Calculated properties

crystal	space group	system	theory	remark	result	measured
K<sub>4</sub>ZnP<sub>2</sub> (11-20)	R-3m, No. 166	t<sub>film</sub> = 8.5 Å	DFT (PBE)	-	γ<sub>surf</sub> 0.31 J/m^2	-
HfSeTe	P3m1, No. 156	sheet, layer number N = 1	DFT (PBE)	-	work function 4.30 eV	-
BiSb3SeTe5	Cm	(010) surface, 8.5 Å film	revPBE	doubtful: it includes the strain energy of another functional's geometry	γ<sub>surf</sub> 0.14 J/m^2	-
Sb<sub>4</sub>Se<sub>3</sub>S<sub>3</sub>	Cm, No. 8	-	HSE06 hybrid DFT	-	computed band gap E<sub>g</sub> 0.33 eV	Sb4Se3S3 (alloy, Pnma): band gap = 1.33 eV (nanostructure, optical absorption)
Nb3Sn	-	(111) film, about 7 Å thick, with Ga for the outermost Sn	DFT (PBEsol)	-	DOS within ~0.2 eV of E<sub>F</sub> 1.316 states/eV per atom	-
FePtNi (11-20)	P3m1, No. 156	t<sub>film</sub> = 6.6 Å	DFT (PBEsol)	-	work function 4.75 eV	-
HgZnS2	P3m1	neutral Zn vacancy (site 3 of 3), 36-atom cell	DFT (PBE)	-	computed widest gap in the density of states around E<sub>F</sub> 0.338 eV; computed energy gap between occupied and unoccupied states 0.000 eV	-
heazlewoodite (Ni<sub>3</sub>S<sub>2</sub>)	-	(10-11) surface, t<sub>film</sub> = 12.0 Å	r2SCAN meta-GGA	-	work function 4.65 eV	-
TiRuO<sub>4</sub> (010)	Cmmm, No. 65	t<sub>film</sub> = 6.7 Å	DFT (PBE)	-	magnetization M 0.30 μB/atom	-
ZrTiSe4	P2/m	sheet, 1 layer	DFT-LDA	-	energy of cleavage 0.28 J/m^2	-
RuCuAl4	I422	(100) surface, 5.9 Å film	r2SCAN meta-GGA	-	γ<sub>surf</sub> 1.81 J/m^2	-
NbMoS2Se2	P-6m2	Sb substituting for Mo, 1 in 4	rev-vdW-DF2	-	DOS within ~0.4 eV of E<sub>F</sub> 0.615 states/eV per atom	-